DFT results

r2SCAN+D3(BJ) gives Cl on the Se site (Cl_Se) (site 1 of 4) in WMoS₂Se₂ (space group Pm) (dopant: Cl, 25%) a calculated largest gap near EF of 0.478 eV and a calculated energy of the lowest unoccupied state relative to the highest occupied state of 0.000 eV. Experiment gives WMoS2Se2 (alloy, P63/mmc) an optical gap of 1.74 eV (nanostructure, UV-Vis absorbance). HSE06@PBE predicts that ordered W₀.₅Mo₀.₅O₃ (space group Amm2) has a calculated largest gap near EF of 1.821 eV and a calculated energy of the lowest unoccupied state relative to the highest occupied state of 1.821 eV. HSE06@PBE predicts that C on the N site (C_N) in LaN₃O₆ (space group R3m) (dopant: C, 16.7%) has a calculated largest gap near EF of 2.774 eV, a calculated energy of the lowest unoccupied state relative to the highest occupied state of 2.774 eV, a total spin magnetic moment of the cell of 1 μB and a largest local spin magnetic moment μ_spin of 0.208 μB. DFT-PBE gives ordered AlP₀.₈₇₅As₀.₁₂₅ (space group R3m) a calculated largest gap near EF of 1.280 eV and a calculated energy of the lowest unoccupied state relative to the highest occupied state of 1.280 eV.